AlInGa2As3Sb (space group Amm2) ((001) plane strained biaxially by +4.5%, remaining dimensions unchanged) was studied in PBEsol (remark: without LO-TO splitting), where its highest-frequency Γ mode without LO–TO splitting equals 282 cm^-1.
Ta5NbCN2 (space group P3m1) was studied in SCAN (remark: doubtful), where its average DOS within approximately ±0.2 eV of the Fermi level equals 0.369 states/eV per atom.
Within r2SCAN, NaCaLuF6 (space group P3) is found to have a volume per atom of 11.8 Å3/atom.
Within WC, In4SbAsBi2 (space group I-4) is found to have a formation energy of -0.03 eV/atom.
orthorhombic black P (+1.5% shear deformation between [100] and [001]) was studied in r2SCAN+D3(BJ), where its lowest zone-centre optic mode frequency (negative when imaginary) equals 134.5 cm^-1.
Within r2SCAN, In3Se2SF3 (space group R32) (remark: doubtful) is found to have a reciprocal of the direction-averaged inverse hole effective mass of 1.197 m_e.
Within r2SCAN, Zr2VFe3 (space group R-3m) (at 8 GPa) (remark: doubtful) is found to have a lowest zone-centre optic mode frequency (negative when imaginary) of 164.7 cm^-1.
MgHgZn3Se5 (space group R3m) was studied in MACE-MPA-0 (machine-learned potential), where its bulk modulus B_0 equals 50 GPa.
Sc2CS (space group R3m) (+1% (0001) biaxial strain) was studied in HSE06, where its calculated band gap E_g equals 0.88 eV.
PbBiO2F (space group P2_1/m) (-1.5% [001] uniaxial strain) was studied in SevenNet-l3i5 (machine-learned potential), where its E_strain equals 0.544 meV atom⁻¹ and its uniaxial stress (tension positive) equals -0.626 GPa.
Ba2AlNbO6 (space group Fm-3m) was studied in SevenNet-l3i5 (machine-learned potential), where its volume per atom equals 13.2 Å3/atom.
TaIrCoAl (space group R3m) (-3% (110) biaxial strain) was studied in PBEsol+SOC, where its magnetization M equals 0.00 Bohr magnetons per atom.
HgCdSSe (space group Pmm2) was studied in r2SCAN, where its Debye temperature Θ_D from the average sound velocity equals 169.0 K.
Within DSH, CaPbO3 (space group C2/m) is found to have a calculated band gap E_g of 3.04 eV.
Within optPBE-vdW, GeSb4Se7 (space group P-3m1) is found to have a bulk modulus B_0 of 31 GPa.
BaSeBr (space group Immm) was studied in M11-L, where its conduction-band effective mass equals 0.60 m_e.
SrCaAl4O8 (space group F-43m) was studied in MACE-MPA-0 (machine-learned potential), where its volume per atom equals 11.5 Å3/atom.
Within OFR2, Zr2Ni2Sn (space group Cmmm) is found to have an average DOS within approximately ±0.2 eV of the Fermi level of 0.614 states/eV per atom.
ScZrRuPt (space group F-43m) (+2% (001) biaxial strain) was studied in LDA (remark: doubtful), where its E_strain equals 1.253 meV atom⁻¹.
Within r2SCAN, HfPdCuIn (space group F-43m) (+3% (110) biaxial strain) is found to have a density of 11.07 g/cm3, a mean distance to the closest neighbouring atom of 2.759 Å, a shortest In–neighbor distance in the first coordination shell of 2.742 Å, a longest In bond length in the first coordination shell of 2.911 Å and a (110) out-of-plane strain of -2.732 %.
Within PBEsol, Zr2Pt2GaSb (space group I-42d) (remark: without LO-TO splitting) is found to have a highest-frequency Γ mode without LO–TO splitting of 236 cm^-1.
Experimentally, unstrained FeCo2Ge (Fm-3m) has a saturation moment per atom of 1.427 μB (polycrystal, 1.8 K, VSM). Within AM05+SOC, Heusler FeCo2Ge (space group Fm-3m) (+1.6% [111] uniaxial strain) is found to have a magnetization M of 1.37 Bohr magnetons per atom.
Within PBEsol, InTaF6 (space group R-3) is found to have a mean high-frequency relative permittivity of 2.096, a zero-frequency electronic refractive index (directional average) of 1.448 and a linear birefringence (e-ray index minus o-ray index) of 0.000.
Within PBEsol, Ba3P2O2Se6 (space group P-3m1) is found to have a lowest zone-centre optic mode frequency (negative when imaginary) of -37.01 cm^-1.